compound; space group; method; remark; volume [Å3/atom]; experimental value
NbTa2C3; I4/mmm; SevenNet-0 (machine-learned potential); -; 11; -
Si4Ge3C; P-43m; LDA; -; 17; -
Heusler SnFeRu2; -; MACE-MPA-0 (machine-learned potential); -; 15; volume = 14.91 Å³/atom (diffraction)
HfPbAg2Se4; C2; SevenNet-l3i5 (machine-learned potential); -; 31; -
Ti; P6/mmm; MEAM (force field); -; 18; Ti (P63/mmc): volume = 17.66 Å³/atom (diffraction)
Li2ZnSi3; P3m1; SevenNet-l3i5 (machine-learned potential); -; 16; -
AgCu4Al5; Cm; EAM (force field); doubtful: it relaxed to a cell whose proportions differ from the given one's by over 8%; 16; -
Pt2GeSi; Pmc2_1; PET-MAD-S 1.6 (machine-learned potential); -; 16; -
Al2ZrHf5N2; Cm; PBEsol; -; 16; -
Ga2PAs; Pm; PBEsol; -; 21; -
Pb2SeTe; R-3m; CHGNet 0.3.0 (machine-learned potential); -; 33; -
AlGaInP3; C222_1; SevenNet-l3i5 (machine-learned potential); -; 23; -